DFT-r2SCAN run on K₄PdAu₅ (space group No. 12) finished: shear modulus = 17 GPa, Young's modulus = 44 GPa
Boltzmann equation in r2SCAN run on AgInMo₂O₈ (space group No. 13), temperature: 300 finished: isotropic average of the lattice thermal conductivity tensor at 300 K (Boltzmann transport, r2SCAN meta-GGA) = 2.13 W/(m K), minimum principal component of κ_ph(300 K) from the BTE at the r²SCAN level = 1.45 W/(m K), κ_L,max/κ_L,min at 300 K (r2SCAN, BTE) = 2.26, mean phonon Γ/ω (r2SCAN, 300 K) = 2.7 %, wave-like tunneling fraction of the lattice thermal conductivity at 300 K calculated with r2SCAN = 19 %
perturbation theory (r2SCAN) run on Pt₄SnGe₃Te₄ (space group No. 146), temperature: 300, bands: hse06, carriers: holes, doping: 19 finished: clamped-ion permittivity ε_∞ used for AMSET transport calculations = 26.8
r2SCAN+U run on Pb₄Bi₃Fe₂Cr₃O₁₆ (space group No. 5) finished: mean atomic volume = 15 Å^3/atom
DFT-r2SCAN run on SiO₂ (space group No. 5) finished: E_form = -3.0 eV atom⁻¹ [observed: SiO2 (alpha, P3121): formation enthalpy = -910.94 kJ/mol, or -3.1471 eV/atom (298 K)]
HSE06+D3 run on HgP₄ (space group No. 166) finished: theoretical bandgap = 0.5 eV
DFT-r2SCAN run on ZnIn₄Bi₂ (space group No. 139) finished: mean atomic volume = 28 Å^3/atom
DFT-r2SCAN run on Sr₃CaCo₄N₄ (space group No. 47) finished: mean atomic volume = 17 Å^3/atom
DFT-r2SCAN run on Zn3TeO6 (space group R-3) finished: shear modulus = 39 GPa, Young's modulus = 107 GPa
DFT-r2SCAN run on Cs₂GaP (space group No. 82) finished: magnetic moment = 0.1 Bohr magnetons per atom
DFT-r2SCAN run on CaO (space group No. 194) finished: mean atomic volume = 16 Å^3/atom [observed: CaO (Fm-3m): volume = 13.95 Å³/atom (298 K, diffraction)]
DFT-r2SCAN run on Sn₄O₂IBrF₂ (space group No. 53) finished: E_form = -1.4 eV atom⁻¹